DFT results

[r2SCAN] PtSb2 (platinum diantimonide) (No. 225): lowest zone-center optical phonon frequency (negative if imaginary) = 105.5 1/cm
[PBEsol] ordered Rb0.5Li2.5Bi (No. 156): lowest zone-center optical phonon frequency (negative if imaginary) = 26.97 1/cm
[HSE06] D022 trinickel aluminide: cell volume per atom = 11.0 Å³/atom
[PBEsol] La3AgN3 (No. 123): lowest zone-center optical phonon frequency (negative if imaginary) = 88.68 1/cm, phonon-limited basal-plane resistivity at 300 K = 27.59 μΩ cm, phonon-limited electrical resistivity ρ_c at 300 K = 53.15 μΩ cm, electron-phonon interaction constant lambda = 0.241, electronic mean free path ℓ at 300 K = 8.139 nm
[MACE-MPA-0 (machine-learned potential)] Pb6HgSe3Te4 (No. 160): cell volume per atom = 42.6 Å³/atom
[WC] K4CdAs2 (No. 166): E_form = -0.47 eV atom⁻¹
[r2SCAN] L12 ZrRh3 (Pm-3m), +1.2% biaxial strain in the (111) plane: a = 3.951 angstrom, density = 10.77 g cm⁻³, average nearest-neighbour interatomic distance = 2.776 angstrom, minimum distance from Zr to its nearest neighbors = 2.776 angstrom, largest Zr–ligand distance in the first coordination shell = 2.812 angstrom, out-of-plane strain ε_⊥ for the (111) orientation = -0.705 % [experimental value: unstrained ZrRh3 (Cu3Au type, Pm-3m): a = 3.921 Å]
[LDA] GeI2 (germanium diiodide) (No. 156): cell volume per atom = 33.6 Å³/atom [experimental value: GeI2 (P-6m2): volume 32.94 Å³/atom (diffraction)]